First-principles data

formula & symmetry & functional & remark & isotropic shear modulus [GPa] & effective isotropic Young modulus Y [GPa] & isotropic Poisson ratio ν & elastic constant C$_{11}$ [GPa] & elastic constant C$_{12}$ [GPa] & elastic constant C$_{13}$ [GPa] & lab value \\
\hline
CeS & Fm-3m & PBE+D3 & - & 55.1 & 138 & 0.257 & 265 & 10.1 & 10.1 & - \\
NbSe3 & P21/m & HSEsol & perhaps far from converged in the k-mesh & 23.6 & 57.7 & 0.223 & 34.0 & 9.8 & 18.7 & Young's modulus = 250 GPa (298 K, along chain axis, vibrating reed) \\
MnSiO$_3$ clinopyroxene & - & revTPSS & - & 41.9 & 108 & 0.288 & 126 & 57.2 & 56.9 & - \\
AlB2-type TiB$_2$ & - & AM05 & - & 273 & 612 & 0.120 & 682 & 71.4 & 114 & shear modulus = 262.6 GPa (single crystal, 300 K, rectangular parallelepiped resonance), Young's modulus = 510 GPa (fibre), Poisson's ratio = 0.11 (AlB2 type), C11 = 690 GPa (hexagonal, single crystal, 298 K), C12 = 49 GPa (by resonant ultrasound spectroscopy, on a single crystal), C13 = 101 GPa (hexagonal) \\
benitoite (BaTiSi$_3$O$_9$) & - & DFT (LDA) & - & 60.0 & 155 & 0.294 & 197 & 74.7 & 90.9 & - \\
Ni$_2$Si & Pnma, No. 62 & DFT-r2SCAN & - & 72.1 & 194 & 0.349 & 251 & 163 & 156 & Young's modulus = 160.88 GPa \\
rock salt CsF & - & optB86b-vdW & - & 10.9 & 28.7 & 0.320 & 53.9 & 12.9 & 12.9 & shear modulus = 9.61 GPa (NaCl structure, polycrystal, 298 K, Voigt-Reuss-Hill average of single-crystal constants, from single-crystal elastic constants), Young's modulus = 25.41 GPa (NaCl structure, polycrystal, 298 K, Voigt-Reuss-Hill average of single-crystal constants, from single-crystal elastic constants), Poisson's ratio = 0.323 (NaCl structure, polycrystal, 298 K, Voigt-Reuss-Hill average of single-crystal constants, from single-crystal elastic constants), C11 = 44.06 GPa (NaCl structure), C12 = 13.8 GPa (NaCl structure, single crystal, 298 K, adiabatic, ultrasonic) \\
skutterudite RhSb$_3$ & - & HSE06+D3 & - & 67.6 & 170 & 0.257 & 229 & 60.2 & 60.2 & - \\
InVO4 & Cmcm & SCAN & - & 45.3 & 116 & 0.282 & 218 & 72.2 & 78.9 & - \\
CrAs & Pnma & HSE06+D3 & - & 72.0 & 179 & 0.239 & 195 & 86.4 & 78.3 & - \\
CoPdO$_2$ delafossite & - & r2SCAN+D4 & - & 97.2 & 256 & 0.317 & 357 & 134 & 142 & - \\
TlCl & Pm-3m & MS2 & - & 11.2 & 29.7 & 0.327 & 46.2 & 19.7 & 19.7 & shear modulus = 9 GPa, Young's modulus = 25 GPa, Poisson's ratio = 0.33, C11 = 40.1 GPa (single crystal), C12 = 15.3 GPa (single crystal) \\